Computed values

Task: estimate the GAM result for orthorhombic HfRhNiCu (Pmmm, No. 47) (biaxially strained by -1.6% in the (001) plane).
Answer: volume 14.2 Å^3/atom

Task: estimate the BLYP result for orthorhombic Ca<sub>2</sub>Rh<sub>2</sub>Zn (Immm, No. 71).
Answer: enthalpy of formation -0.72 eV atom⁻¹

Task: estimate the DFT (PBEsol) result for ZrRu2Sn (Fm-3m) (-0.5% biaxial strain in the (001) plane).
Answer: average DOS within approximately ±0.2 eV of the Fermi level 0.107 states/eV per atom, E<sub>strain</sub> 0.999 meV atom⁻¹ and mean in-plane stress σ<sub>∥</sub> (positive = tensile) -1.964 GPa

Task: estimate the DFT (PBEsol) result for KErTe2 (R-3m).
Answer: volume 34.2 Å^3/atom
Experiment gives it a volume of 34.06 Å³/atom (diffraction).

Task: estimate the HSE06 hybrid DFT result for rhombohedral SrThCl<sub>6</sub> (R-3, No. 148).
Answer: calculated minimum direct energy gap 6.741 eV

Task: estimate the DFT (PBEsol) result for Ge3Si3C2 (Cm).
Answer: volume 15.4 Å^3/atom

Task: estimate the r2SCAN meta-GGA result for trigonal Rb<sub>2</sub>LiIrBr<sub>6</sub> (P-3m1, No. 164) (+2.4% (11-20) biaxial strain, out-of-plane dimension fixed).
Answer: frequency of the lowest Γ-point optical mode (negative values denote imaginary frequencies) 20.55 cm^-1, ⟨ε<sub>∞</sub>⟩ 3.144 and orientationally averaged refractive index in the long-wavelength limit 1.773

Q: What does DFT (PBEsol) give for cubic magnesium iron hexahydride (Fm-3m, No. 225) (P = 10 GPa)?
A: The effective mass of electrons is 0.89 mₑ.

Task: estimate the GAM result for Ba2Zn2AsSbF2 (P4mm) (-1% uniaxial strain along [100]) (remark: without LO-TO splitting).
Answer: highest Γ-point phonon frequency 241 cm^-1

Q: What does DFT (PBEsol) give for CdSnPAs (I212121) (-1% biaxial strain in the (100) plane)?
A: The E<sub>strain</sub> is 1.256 meV atom⁻¹ and the mean in-plane stress σ<sub>∥</sub> (positive = tensile) is -0.768 GPa.

Q: What does r2SCAN meta-GGA give for tetragonal PtCuAg<sub>2</sub> (P4mm, No. 99)?
A: The enthalpy of formation is -0.04 eV atom⁻¹.

Task: estimate the r2SCAN meta-GGA result for orthorhombic SrPb<sub>3</sub>Se<sub>4</sub> (Cmmm, No. 65) (in the SrPb<sub>3</sub>S<sub>4</sub> lattice) (remark: doubtful).
Answer: static dielectric constant κ 45.1